Calculated properties

| Compound | Symmetry | System | Method | Remark | Result | lab value |
|---|---|---|---|---|---|---|
| Zn6AuMn | P4/mmm | Ag dopant on a Zn site (AgZn) (next to 4 Mn and 8 Zn), 16.7% Ag | DFT-LDA | - | D(E) averaged from about 0.4 eV below to about 0.4 eV above E_F 0.383 states/eV per atom; spin polarisation near the Fermi level -24.98 %; total spin moment m_s of the cell 3.109 Bohr magnetons; largest atomic spin magnetic moment 3.016 Bohr magnetons | - |
| IrMoZrHf | F-43m | neutral Mo-on-Hf antisite defect (MoHf), 32-atom cell, from the pure elements | HSE06 hybrid DFT | doubtful: it includes the strain energy of another functional's geometry | formation energy 0.7 eV | - |
| ScYGe2O7 | C2 | - | HSE06 hybrid DFT | - | calculated largest energy gap near the Fermi level 6.012 eV; calculated electronic gap between occupied and empty levels 6.012 eV | - |
| Ni8Cr | I4/mmm | Mn dopant on a Ni site (MnNi) (next to 1 Cr and 11 Ni), 1 in 24 | SevenNet-0 (machine-learned potential) | - | substitution energy -0.2 eV | - |
| GaCuNiRh | F-43m | - | DFT (PBEsol) | - | stiffness matrix element C44 112.5 GPa; Hill-averaged Poisson ratio 0.350; aggregate compressional wave velocity V_P 5.429 km s⁻¹; transverse wave speed c_T in a polycrystalline solid 2.610 km s⁻¹; Debye temperature from elastic constants 379.9 K | - |
| In2S3 (indium sulphide) | Cm | 2D form, 1 layer | TPSS | doubtful | CBM depth below vacuum 4.9 eV | - |
| CrMoTa2N4 | P-6m2 | - | PET-OMat-S (machine-learned potential) | - | B_0 299 GPa | - |
| ZnHgMg2S4 | I-42m | (100) surface, 8.5 Å film | HSE06 hybrid DFT | - | surface energy 0.9 J/m² | - |
| Zn4CdS4Se | I-4m2 | P dopant on a Se site (PSe), 1 in 5 | HSE06 hybrid DFT | - | calculated largest energy gap near the Fermi level 2.450 eV; calculated electronic gap between occupied and empty levels 0.000 eV | - |
| Cu3Au-type Pt3Mn | - | Co dopant on a Mn site (CoMn), 1 in 8 | HSE06 hybrid DFT | - | largest atomic spin magnetic moment 4.302 Bohr magnetons | - |
| Ti2TaSi3 | P2/m | (100) surface, 8.4 Å film | TM | doubtful: it includes the strain energy of another functional's geometry | surface energy 2.2 J/m² | - |
| Cu3AsS4 | Pmn21 | Se substituting for As, 1 in 4 | DFT-LDA | doubtful: it includes the strain energy of another functional's geometry | substitution energy 1.2 eV | - |
| H8CdC4N6S4 | P-1 | neutral vacancy on the C sublattice (VC) (2-fold site), 46-atom cell | rev-vdW-DF2 | - | total spin moment m_s of the cell 2 Bohr magnetons; largest atomic spin magnetic moment 0.636 Bohr magnetons | - |
| TiSc4As5 | I4/m | - | DFT (PBEsol) | - | ΔH_f -1.3 eV per atom | - |
| Ag10LaSr | Pmmm | - | HSE06 hybrid DFT | - | D(E) averaged from about 0.4 eV below to about 0.4 eV above E_F 0.417 states/eV per atom | - |
| rock-salt NbC | Fm-3m | - | r2SCAN meta-GGA | - | V/N 11 A^3/atom | volume = 11.16 Å³/atom (diffraction) |